Computed values

Calculations on sodium lutetium sulfide [R-3m] (structure relaxed at the r²SCAN level) with PBEsol-1/2 yield a theoretical lowest direct bandgap of 4.54 eV. Calculations on β-cesium sulphate with HSE06+D3 yield a theoretical lowest direct bandgap of 7.26 eV. With CAM-B3LYP, we obtain for cesium bismuth selenide (CsBi3Se5) [Pnma] (geometry from r2SCAN plus rVV10 nonlocal correlation) a theoretical lowest direct bandgap of 3.88 eV. In experiments on CuGeO3 (dehydrated dioptase type, R-3), the band gap is 3.47 eV (powder, 300 K, UV-VIS reflectance). With PBE0, we obtain for orthorhombic copper metagermanate a theoretical lowest direct bandgap of 4.92 eV. With B3LYP, we obtain for tetragonal CsPb2Br5 [I4/mcm] a theoretical lowest direct bandgap of 4.42 eV. Experiment gives BaHgSe2 (Pmc21) a band gap of 1.56 eV (optical diffuse reflectance spectroscopy). With GGA-PBE, we obtain for BaHgSe2 [Pmc21] a theoretical lowest direct bandgap of 0.96 eV. In the lab, SbI3 (R-3) shows a band gap of 2.2 eV. Calculations on trigonal antimony(III) iodide with RPBE (remark: it relaxed far from the starting structure) yield a theoretical lowest direct bandgap of 2.65 eV. Calculations on cubic strontium difluoride [Fm-3m] (structure relaxed at the r²SCAN level) with CAM-B3LYP yield a theoretical lowest direct bandgap of 12.24 eV. Calculations on PbVO2(SeO3)F [Pbca] with rev-vdW-DF2 yield a theoretical lowest direct bandgap of 2.67 eV. With HSE06, corrected for spin-orbit coupling, we obtain for gamma'-Bi2MoO6 a theoretical lowest direct bandgap of 3.93 eV. With HSEsol, we obtain for α-SrSiO3 [C2/c] a theoretical lowest direct bandgap of 6.48 eV. When Ga2Se3 (Cc) is measured, the band gap is 2.28 eV (optical absorption edge). With r2SCAN0, we obtain for beta-gallium sesquiselenide [Cc] (structure relaxed at the r²SCAN level) a theoretical lowest direct bandgap of 3.03 eV. Calculations on CuSe3Br [Pmna] with AM05 yield a theoretical lowest direct bandgap of 1.31 eV. In the lab, B4C (icosahedral, R-3m) shows a band gap of 2.0 eV. With HSE, we obtain for B4C [Cm] a theoretical lowest direct bandgap of 4.16 eV. When AgAlSe2 (I-42d) is measured, the band gap is 2.5 eV. Calculations on chalcopyrite silver aluminium diselenide (structure relaxed at the r²SCAN level) with G0W0 from r2SCAN, plus r2SCAN's shift by spin-orbit coupling yield a theoretical lowest direct bandgap of 2.57 eV. Calculations on Ba3InS4Cl [I4/mcm] (geometry from r2SCAN plus rVV10 nonlocal correlation) with QSGW with the vertex yield a theoretical lowest direct bandgap of 5.03 eV. Experiment gives KTaO3 (Pm-3m) a smallest direct gap of 4.15 eV (295 K, spectroscopic ellipsometry). With B3LYP, we obtain for perovskite potassium metatantalate (structure relaxed at the r²SCAN level) a theoretical lowest direct bandgap of 4.55 eV. Experimentally, TlS (α-NaFeO2 type, R-3m) has an optical gap of 1.0 eV (normal conditions, approximate, optical absorption). With G0W0 from r2SCAN, plus r2SCAN's shift by spin-orbit coupling, we obtain for tetragonal thallium monosulfide [I4/mcm] (geometry from r2SCAN plus rVV10 nonlocal correlation) a theoretical lowest direct bandgap of 1.57 eV. Calculations on δ-CsPbI3 [Pnma] with RPBE yield a theoretical lowest direct bandgap of 2.72 eV. Experimentally, SmScO3 (Pnma) has an optical gap of 5.55 eV (from extrapolating the direct absorption edge, at an unstated temperature, by spectroscopic ellipsometry, on a film). With LAK, we obtain for samarium scandium oxide [Pnma] (remark: 4f levels left out) a theoretical lowest direct bandgap of 5.07 eV. In the lab, Al0.5In0.5P (alloy, F-43m) shows a smallest direct gap of 2.69 eV (film, 5 K). Calculations on indium aluminum phosphide (InAlP2) [I-42d] (structure relaxed at the r²SCAN level) with G0W0 from PBE yield a theoretical lowest direct bandgap of 2.41 eV. Measurements on Li2In2SiSe6 (Cc) find a band gap of 2.54 eV (powder). Calculations on Li2In2SiSe6 [Cc] with B3LYP yield a theoretical lowest direct bandgap of 2.74 eV. In experiments on Bi2S3 (Pnma), the smallest direct gap is 1.7 eV (electrodeposited film). With DD-r2SCANH with spin-orbit coupling, we obtain for bismuthinite (bismuth sulphide) (geometry from r2SCAN plus rVV10 nonlocal correlation) a theoretical lowest direct bandgap of 1.51 eV. Calculations on rutile-type magnesium dihydride with B3LYP yield a theoretical lowest direct bandgap of 6.41 eV. With HISS, we obtain for CoTiO3 [R-3] (on the r2SCAN+U structure) a theoretical lowest direct bandgap of 4.74 eV. As measured, LaScO3 (Pnma) has a band gap of 6.0 eV (onset of optical conductivity). Calculations on orthorhombic lanthanum scandium oxide [Pnma] (structure relaxed at the r²SCAN level) with LC-ωPBE yield a theoretical lowest direct bandgap of 11.38 eV. Calculations on zinc-blende BeS [F-43m] (on the r2SCAN structure) with G0W0 from HSE06 yield a theoretical lowest direct bandgap of 7.77 eV. With HSE06+D3, we obtain for 1T-PtS2 [P-3m1] a theoretical lowest direct bandgap of 1.42 eV. Calculations on barium lanthanum zinc oxide (BaLa2ZnO5) [I4/mcm] with PBE0 yield a theoretical lowest direct bandgap of 5.68 eV. In experiments on CdGeAs2 (I-42d), the band gap is 0.57 eV. With r2SCANh, we obtain for chalcopyrite cadmium germanium diarsenide a theoretical lowest direct bandgap of 0.58 eV. Measurements on Cs3Sb2Br9 (P-3m1) find an optical gap of 2.66 eV (powder, exciton absorption peak). With HSE06, corrected for spin-orbit coupling, we obtain for Cs3Sb2Br9 [P-3m1] a theoretical lowest direct bandgap of 2.45 eV. As measured, BaSe (Fm-3m) has a smallest direct gap of 3.66 eV (NaCl type, single crystal, 2 K, direct gap at X point). Calculations on rock-salt barium monoselenide [Fm-3m] (geometry from r2SCAN plus rVV10 nonlocal correlation) with r2SCANh yield a theoretical lowest direct bandgap of 3.11 eV.